Computed values

BN (space group P-6m2), +1.5% biaxial strain in the (0001) plane; HSE06@PBE; calculated band gap: 5.6 eV [experiment: unstrained BN (P-6m2): optical gap 6.04 eV (deep-UV cryogenic micro-photoluminescence of the exciton)]
Ir7GeSi (space group P3m1); MACE-MPA-0 (machine-learned potential); single-crystal elastic constant C44: 59.42 GPa
titanium tantalum niobium nitride TiTaNb2N4 (space group P4/mmm); DFT-PBEsol; volume per atom: 10 Å3/atom
scandium aluminum gallium oxide Sc2AlGaO6 (space group R3), +2.4% biaxial strain in the (0001) plane; DFT-PBEsol; lattice parameter a: 5.240 Å; cell parameter along the c axis: 13.21 Å; mass per unit volume: 4.483 g/cm³; nearest-neighbor distance averaged over all atoms: 1.963 Å; minimum first-shell distance around Ga: 1.959 Å; longest Ga–neighbour distance in the first coordination sphere: 2.111 Å